At the r2SCAN+U+rVV10 level, Cu₂O [C2/m] shows an atomic volume of 12.5 A^3/atom. Experimentally, Cu2O (Pn-3m) has a volume of 12.96 Å³/atom (diffraction).
According to DFT-r2SCAN, CsHf2N3 [P63/mmc] has an atomic volume of 15.3 A^3/atom.